First-principles data

formula & space group & system & method & remark & result & experiment \\
\hline
hexagonal Na3Sb & P63/mmc & -2% biaxial strain in the (0001) plane & DFT-PBEsol & - & theoretical min. direct gap 0.474 eV & Na3Sb (hexagonal, Na3As type, P63/mmc): band gap 1.1 eV (n-type) \\
wurtzite cadmium sulfide & - & at 6 GPa & HSE06@PBE & - & theoretical band gap 2.32 eV & CdS (P63mc) at ambient pressure: band gap 2.42 eV \\
rock salt strontium telluride & - & - & DFT-PBE & - & theoretical band gap 1.75 eV & smallest direct gap 3.6 eV (optical spectroscopy) \\
rock salt potassium fluoride & - & - & DFT-PBE & - & G$_{VRH}$ 16.82 GPa; modulus of elasticity (Hill average) 42.42 GPa; elastic stiffness c11 60.73 GPa; elastic stiffness c12 14.01 GPa; elastic stiffness c44 13.47 GPa; maximum phonon frequency at Γ (simulation cell) 193.9 1/cm & shear modulus 16 GPa, Young's modulus 41 GPa, C11 65.6 GPa (NaCl type, single crystal, 298 K), C12 14.6 GPa (NaCl structure, single crystal, 298 K, adiabatic, ultrasonic), C44 12.8 GPa (rock salt, single crystal) \\
orthorhombic PtSiTi & Pnma, #62 & on the lattice of ZrPtSi & DFT-PBEsol & - & density of electronic states g(E) within roughly 0.4 eV on either side of the Fermi level 0.539 states/eV per atom & - \\
tetragonal AlB$_{2}$N$_{2}$P & I-4m2, #119 & - & DFT-PBE & doubtful & static relative permittivity 11.6 & - \\
half-Heusler NiSiTi & - & +2.4% uniaxial strain along [001], other dimensions held & TASK & doubtful & m$_{e}$* 0.96 m_e & - \\
cubic yttrium platinum antimonide & F-43m, #216 & at 1.5 GPa & DFT-PBEsol & - & cell parameter a 6.500 angstrom; mass density 9.812 g/cm3; average nearest-neighbor distance 2.815 angstrom; distance from yttrium to the closest atom in its first coordination shell 2.815 angstrom; distance from Y to its farthest first-shell neighbor 2.815 angstrom; relative change in volume ΔV/V$_{0}$ -1.294 % & YPtSb (F-43m) at ambient pressure: a = 6.538 Å (polycrystal, powder X-ray diffraction at room temperature) \\